BLYP run on Bi₃O₄Cl (C2/c, monoclinic) finished: a-axis lattice constant = 20.481 Å, b = 5.913 Å, c = 5.951 Å, beta = 108.13 °
DFT-r2SCAN run on ScCl₃ (R3̄, rhombohedral) finished: a-axis lattice constant = 6.426 Å, c = 18.508 Å [experimental value: a = 6.378, c = 17.79 Å (293 K, diffraction)]